Simulation summary

Within HSE06@PBE, a nanosheet of aluminum monoselenide (AlSe) (space group C2/m, No. 12) (3L) is found to have a computed energy gap of 2.1 eV. Within DFT (PBEsol), a (0 0 1) slab of ScBN₂ (space group C2/m, No. 12) (t_film = 9.8 Å) is found to have a computed energy gap of 0.0 eV. BiZnCu₆ (space group P6̄m2, No. 187) was studied in r2SCAN meta-GGA, where its computed energy gap equals 0.0 eV. A nanosheet of GaTeCl (space group Pnnm, No. 58) (2L) was studied in DFT-LDA, where its computed energy gap equals 2.3 eV. A (101̄0) slab of Ga₂Ca (space group P6₃/mmc, No. 194) (t_film = 11.7 Å) was studied in DFT-LDA, where its computed energy gap equals 0.0 eV. Within HSE06 hybrid DFT, a (1 0 0) slab of SnSi₂ (space group C2/m, No. 12) (slab thickness 12.3 Å, H-passivated) is found to have a computed energy gap of 1.2 eV. Within r2SCAN meta-GGA, AlGa₂InP₄ (space group Amm2, No. 38) is found to have a computed energy gap of 1.7 eV. Within GW (G₀W₀@PBE), AlInP2 (space group P-4m2) is found to have a computed energy gap of 2.1 eV. Experimentally, Al0.5In0.5P (alloy, F-43m) has a smallest direct gap of 2.61 eV (film, 6e+17 carriers per cm³, p-type cladding layer in laser structure, photoreflectance). indium monosulfide (InS) (space group P6₃/mmc, No. 194) was studied in DFT-LDA, where its computed energy gap equals 0.6 eV. In experiments on InS (β, orthorhombic, Pnnm), the band gap is 2.07 eV (indirect). Within DFT (PBEsol), a (101̄0) slab of Hf₃CN₂ (space group P6₃22, No. 182) (t_film = 9.4 Å) is found to have a computed energy gap of 0.0 eV. Within GW (G₀W₀@PBE), tungsten sulfoselenide (WSeS) (space group Cm, No. 8) is found to have a computed energy gap of 1.2 eV. Experimentally, WSeS (P3m1) has an optical gap of 1.89 eV (film, 1 layer, 4 K, reflectance contrast and photoluminescence). Within GLLB-SC, a sheet of SnGeSeTe (space group P21/m) (4 layers) is found to have a computed energy gap of 1.0 eV.